Simulation summary

PBEsol+D3(BJ) predicts that CsPbCl2Br perovskite [P4/mmm, No. 123] has a hole effective mass mh* harmonically averaged over directions of 0.143 m_0.

LDA gives Ti2TaRu3 intermetallic [P4/mmm, No. 123] a formation enthalpy of -0.61 eV/atom.

HSE predicts that In2PAs [Cm] has a calculated minimum vertical band gap of 0.848 eV.

r²SCAN gives gamma-trisilicon tetranitride (remark: doubtful: it includes the strain energy of another functional's geometry) an E − E(P31c) of 163.6 meV atom⁻¹.

MACE-MPA-0+D3(BJ) (machine-learned potential) predicts that 1T-SnSe2 [P-3m1] (+1% uniaxial strain along [1-100]) has an E(ε) − E(0) of 0.616 meV atom⁻¹ and an axial stress under uniaxial loading (tensile positive) of 0.767 GPa.

GGA-PBE predicts that the copper indium gallium selenide Cu2InGaSe4 [I-4, No. 82] (+3% (001) biaxial strain, out-of-plane dimension fixed) has an E(ε) − E(0) of 14.92 meV atom⁻¹ and an average in-plane stress (tensile positive) of 3.211 GPa.

PET-OMat-S (machine-learned potential) gives the zirconium titanium niobium nitride ZrTi3Nb2N6 [P4/mmm, No. 123] a lowest zone-center optical phonon frequency (negative if imaginary) of -57.00 cm^-1.

PET-MAD-S 1.6 (machine-learned potential) predicts that Ga3Al2Sb5 [R3m] (+3% biaxial strain in the (0001) plane) has an E(ε) − E(0) of 16.93 meV atom⁻¹ and an average in-plane stress (tensile positive) of 3.037 GPa.

When unstrained CdSe (zincblende, F-43m) is measured, the band gap is 1.7 eV (300 K). WC gives sphalerite-type cadmium(II) selenide (+1% strain along [110], no Poisson relaxation) a calculated minimum vertical band gap of 0.472 eV.

PET-OMat-S (machine-learned potential) gives the indium aluminum antimonide InAl2Sb3 [P3m1, No. 156] a formation enthalpy of -0.12 eV/atom.

r2SCAN+rVV10 predicts that HfSiC2 [P-4m2, No. 115] has a lowest zone-center optical phonon frequency (negative if imaginary) of 225.9 cm^-1.

PBE+U predicts that the barium titanium vanadium oxide Ba4TiV2O10 [I4/mmm, No. 139] has a formation enthalpy of -3.10 eV/atom.

rVV10 predicts that CuH4NiO4 [P-1, No. 2] (remark: doubtful) has an electron band mass of 2.24 m_0.

HSE06@PBE gives the barium calcium chloride Ba2CaCl6 [I4/mmm, No. 139] a calculated band gap of 5.91 eV.

PBE+U predicts that Cs3B2V3O12 [P-62m, No. 189] has a net magnetization of 0.00 Bohr magnetons per atom.

GGA-PBEsol gives the tantalum tungsten arsenide TaWAs2 [Pmm2, No. 25] ((100)-plane biaxial strain: -1.2%) a mean atomic volume of 16.2 Å³ per atom.

Experiment gives WS2 (R3m) at ambient pressure a volume of 17.74 Å³/atom (diffraction). MACE-MPA-0+D3(BJ) (machine-learned potential) gives rhombohedral tungsten(IV) sulfide (at 3 GPa) a mean atomic volume of 16.8 Å³ per atom.

LDA+U gives the barium calcium titanium oxide BaCaTiO4 [I4mm, No. 107] a mean atomic volume of 13.5 Å³ per atom.

PBE+D3(BJ) predicts that Hg2Ga2Se3Te [P3m1] (on the lattice of In2Ga2Se3Te) has a density of states within about 0.2 eV of the Fermi energy of 0.399 states/eV per atom.

rSCAN gives ZrSi3O8 [P-4m2, No. 115] a calculated band gap of 5.18 eV.

GGA-PBE gives ordered Ga0.5Al0.5Sb [Cm, No. 8] (+0.8% [001] uniaxial strain) a calculated band gap of 0.40 eV.

GGA-PBE gives TiAl2 intermetallic [Cmmm, No. 65] (-1% [010] uniaxial strain) a maximum first-shell bond length around aluminum of 2.890 Å and a mean ε_trans of 0.237 %.

In the lab, unstrained AgCuSe (Pmmn) shows a volume of 17.57 Å³/atom (diffraction). PET-OMAD-S (machine-learned potential) predicts that silver copper selenide [P4/nmm, No. 129] (+1.5% [110] uniaxial strain) has a mean atomic volume of 16.9 Å³ per atom.

PET-OMat-S (machine-learned potential) predicts that the gallium chromium phosphide GaCrP [P-62m, No. 189] has a formation enthalpy of -0.06 eV/atom.

PET-MAD-S 1.6 (machine-learned potential) gives the silver zinc silicide AgZnSi [P-6m2, No. 187] (remark: without LO-TO splitting) a highest optical phonon frequency at Γ of 329 cm^-1.

LDA predicts that NaZnCO3F [P-6m2] has a lowest zone-center optical phonon frequency (negative if imaginary) of -315.9 cm^-1, a mean clamped-ion dielectric constant of 2.817, an orientationally averaged refractive index in the long-wavelength limit of 1.678 and a signed birefringence (nε − nω) of -0.190.

GGA-PBEsol gives ordered CdS0.5Se0.5 [P-4m2, No. 115] (same cell size and shape as Hg2SSe) a lowest zone-center optical phonon frequency (negative if imaginary) of 50.31 cm^-1.

GGA-PBEsol gives MoRu intermetallic [P-6m2, No. 187] (+2% strain along [11-20], no Poisson relaxation) an average nearest-neighbour interatomic distance of 2.719 Å, a shortest Mo–X distance (X in the first shell) of 2.719 Å and a maximum first-shell bond length around molybdenum of 2.795 Å.

GGA-PBEsol predicts that the strontium zirconium hafnium oxide Sr2ZrHfO6 [I4/m, No. 87] ((110)-plane biaxial strain: -3%) has an E(ε) − E(0) of 32.04 meV atom⁻¹ and an average in-plane stress (tensile positive) of -13.00 GPa.

GGA-PBE gives the niobium zirconium titanium oxide NbZr2TiO8 [I-4, No. 82] (remark: doubtful: it includes the strain energy of another functional's geometry) a formation enthalpy of -3.04 eV/atom.

WC gives the strontium calcium tin oxide SrCaSn2O6 [P4/mmm, No. 123] a calculated minimum vertical band gap of 1.994 eV.

Measurements on InSb (zinc blende, F-43m) find a highest zone-centre phonon of 180 cm⁻¹ (Raman spectroscopy). PBE+D3 gives wurtzite indium monoantimonide (remark: without LO-TO splitting) a highest optical phonon frequency at Γ of 174 cm^-1.